{"compound": "Nb2O5", "space_group": "#5", "method": "DFT (r2SCAN)", "average volume per atom [Å³ per atom]": 14.1, "lab value": "Nb2O5 (C2/c): volume 11.91 Å³/atom (diffraction)"}
{"compound": "ThScBi", "space_group": "I4/mmm", "system": "(001) surface", "method": "r2SCAN+rVV10", "electron work function [eV]": 2.96}
{"compound": "RbNi3In4", "space_group": "#166", "method": "r2SCAN+rVV10", "average volume per atom [Å³ per atom]": 21.9}
{"compound": "Li2TeO4", "space_group": "#91", "method": "DFT (r2SCAN)", "hydrogenic donor ionization energy ED [meV]": 177.5, "orbit radius of a donor electron in the hydrogenic model [Å]": 5.0, "effective static dielectric constant seen by a point charge": 8.4}